Sc5PtSb3 (P63/mcm) (+1.5% biaxial strain in the (0001) plane) was studied in MACE-MPA-0 (machine-learned potential), where its average volume per atom equals 22 A^3/atom.
Within PBEsol+D3, BiSbTe$_3$ (#8) (remark: doubtful: the gap is so narrow that the bands may be crossed or inverted) is found to have a theoretical energy gap of 0.0 eV.
cubic CdS (#216) was studied in PBEsol, where its Poisson's ratio from the Hill-averaged bulk and shear moduli equals 0.370, its longitudinal wave velocity of the polycrystalline aggregate equals 4.205 km s⁻¹, its transverse sound velocity v$_t$ of the polycrystalline aggregate equals 1.911 km s⁻¹ and its Θ$_D$ (elastic) equals 219.9 K. Measurements on CdS (hexagonal, P63mc) find a Poisson's ratio of 0.38 (293 K, polycrystal average from single-crystal data). Measurements on CdS (hexagonal, point group 6mm, P63mc) find a transverse speed of sound of 1800 m/s (single crystal, shear mode). Measurements on CdS (wurtzite, P63mc) find a longitudinal speed of sound of 4.24 km/s and a Debye temperature of 219.32 K (from elastic constants).
BO$_4$Ta (#141) was studied in MACE-MPA-0 (machine-learned potential), where its Voigt–Reuss–Hill shear modulus equals 154.2 GPa, its aggregate Young's modulus Y (VRH) equals 386.7 GPa, its elastic modulus C$_{11}$ equals 503.0 GPa, its elastic modulus C$_{12}$ equals 25.99 GPa, its elastic modulus C$_{13}$ equals 186.9 GPa and its elastic modulus C$_{33}$ equals 636.8 GPa.
Within PBE, a nanosheet of GeS (+1% biaxial strain in its plane) is found to have a mean nearest-neighbour distance of 2.420 angstrom, an out-of-plane distance between the outermost atoms of 2.556 angstrom, a shortest S nearest-neighbour distance of 2.420 angstrom and a distance from S to its farthest first-shell neighbor of 2.479 angstrom.
Within MACE-MPA-0 (machine-learned potential), CuZnO2 (R3m) is found to have a Voigt–Reuss–Hill shear modulus of 22.78 GPa, an aggregate Young's modulus Y (VRH) of 64.46 GPa, an elastic modulus C$_{11}$ of 182.4 GPa, an elastic modulus C$_{12}$ of 113.6 GPa, an elastic modulus C$_{13}$ of 92.13 GPa and an elastic modulus C$_{33}$ of 178.3 GPa.
Within PET-OMat-S (machine-learned potential), Ge$_7$Si$_5$ (#156) is found to have an average volume per atom of 22 A^3/atom.
BrCl$_2$K$_3$ (#164) (+2% biaxial strain in the (0001) plane, other dimensions held) was studied in LDA (VWN), where its electron band mass equals 0.37 m₀.
Br$_6$PbRb$_2$Sr (#14) (-3.6% uniaxial strain along [100]) was studied in PBE, where its harmonic mean of the directional hole effective masses equals 0.512 m₀, its elastic strain energy equals 3.939 meV atom⁻¹ and its stress along the uniaxial loading direction (positive for tension) equals -0.854 GPa.
Within LDA, Al$_6$AsN$_3$P$_2$ (#156) is found to have a ΔE$_f$ of -0.8 eV per atom.
FeMnNiPt (#99) (-1.5% biaxial strain in the (100) plane) was studied in LDA, where its near-Fermi-level density of states (DOS, window half-width ≈ 0.4 eV) equals 1.029 states/eV per atom, its maximum site-projected spin moment equals 2.741 μ_B, its elastic strain energy equals 7.891 meV atom⁻¹ and its mean in-plane stress (negative in compression) equals -7.013 GPa.
TaSiCSn (P3m1) was studied in PBE, where its volumetric mass density equals 8.286 g/cm3, its mean nearest-neighbour distance equals 2.222 angstrom, its a equals 3.183 angstrom, its unit-cell parameter c equals 15.52 angstrom and its Ta-site bond distance averaged over the first neighbor shell equals 2.650 angstrom.
2H-Ge was studied in AM05, where its lowest optical phonon frequency at Γ (imaginary shown as negative) equals 51.37 1/cm.
Within PBEsol, GaN (at 9 GPa) is found to have an average high-frequency dielectric constant of 5.777, a n$_∞$ (orientational average) of 2.404 and a birefringence (n$_e$ − n$_o$) of 0.037. When GaN (hexagonal, P63mc) at ambient pressure is measured, the electronic permittivity is 5.35 (298 K). When GaN (wurtzite, P63mc) at ambient pressure is measured, the refractive index is 2.5 (298 K, near band gap energy).
Within PBEsol, cubic AsB (#216) (-2.4% biaxial strain in the (001) plane) is found to have an elastic strain energy of 16.77 meV atom⁻¹ and a mean in-plane stress (negative in compression) of -8.228 GPa.
ordered Ga$_{0.5}$Al$_{0.5}$Sb (#156) was studied in MS2, where its average volume per atom equals 29 A^3/atom.
BiSb$_3$Se$_3$Te$_3$ (#160) (-2.25% biaxial strain in the (001) plane) was studied in PET-OMAD-S+D3(BJ) (machine-learned potential), where its average volume per atom equals 27 A^3/atom.
Within PBEsol, Co3Pd (Imm2) (no spin) is found to have a total energy with respect to the ferromagnetically initialised solution of 308.9 meV per Co atom.
WTaS2Se2 (P3m1) was studied in PBE+D3(BJ), where its volumetric mass density equals 8.415 g/cm3, its mean nearest-neighbour distance equals 2.489 angstrom, its a equals 3.291 angstrom, its unit-cell parameter c equals 24.69 angstrom and its ⟨d$_{NN}$⟩ (Ta site, 6-fold coordination) equals 2.490 angstrom.
Within r2SCAN, HgTe (#154) (-0.5% biaxial strain in the (0001) plane) is found to have an elastic strain energy of 0.126 meV atom⁻¹ and a mean in-plane stress (negative in compression) of -0.121 GPa.
C$_2$SiV (#156) was studied in LDA, where its average volume per atom equals 11 A^3/atom.
Within rSCAN, AsBi$_3$S$_3$ (#160) is found to have a harmonic mean of the directional hole effective masses of 0.659 m₀.
elpasolite Cl$_6$Cs$_2$LiY (at 6 GPa) was studied in HSE06+D3(BJ), where its theoretical energy gap equals 6.2 eV. Experiment gives Cl6Cs2LiY (Fm-3m) at ambient pressure a band gap of 7.5 eV (estimate from optical spectroscopy).
C$_2$PdRb$_2$ (#164) was studied in MACE-MPA-0 (machine-learned potential), where its average volume per atom equals 26 A^3/atom. Experimentally, C2PdRb2 (P-3m1) has a volume of 26.30 Å³/atom (diffraction).